{"formula": "Ba2ZnN2", "sg": "I4/mmm", "xc": "DFT (r2SCAN)", "crystal density [g/cm3]": 5.43, "energy relative to competing phases [meV/atom]": -68, "atomization energy per atom [eV atom⁻¹]": 3.64}
{"formula": "CeAuGe", "sg": "P6₃mc, hexagonal", "xc": "DFT (r2SCAN)", "volume per atom [Å3/atom]": 23.2, "experiment": "volume 22.79 Å³/atom (diffraction)"}
{"formula": "CsCuSe₄", "sg": "P2₁, monoclinic", "xc": "DFT (r2SCAN)", "calculated lowest direct bandgap [eV]": 1.45}
{"formula": "Li₄MnNiN₂", "sg": "Pmma, orthorhombic", "xc": "DFT (r2SCAN)", "crystal density [g/cm3]": 3.29, "energy relative to competing phases [meV/atom]": 103, "atomization energy per atom [eV atom⁻¹]": 3.41, "DOS(E_F) [per eV per atom]": 0.24}
{"formula": "L12 DyAl₃", "xc": "DFT (r2SCAN)", "crystal density [g/cm3]": 5.34, "energy relative to competing phases [meV/atom]": 16, "DOS(E_F) [per eV per atom]": 0.27, "experiment": "DyAl3 (phase not stated): density 5.267 g/cm³ (X-ray density)"}
{"formula": "Li₅Ni₃O₈", "sg": "Cm, monoclinic", "case": "transition: Néel", "xc": "r2SCAN linear response", "molecular-field Néel point from a linear-response calculation [K]": 268, "Weiss temperature from linear-response exchange parameters [K]": -273, "width of the magnon spectrum calculated by linear response [meV]": 78, "magnon velocity from linear response [km s⁻¹]": 67.1}
{"formula": "hexagonal Cs₂NaFeF₆", "xc": "DFT (r2SCAN)", "remark": "the magnetic order is undecided", "maximum local magnetic moment [μB]": 4.04, "μ_0M [T]": 0.00, "energy advantage of parallel spin alignment over the best alternative arrangement [meV per magnetic atom]": 0.0}
{"formula": "NaAsSeS", "sg": "Pm, monoclinic", "xc": "rev-vdW-DF2", "net magnetization [μB per atom]": 0.00}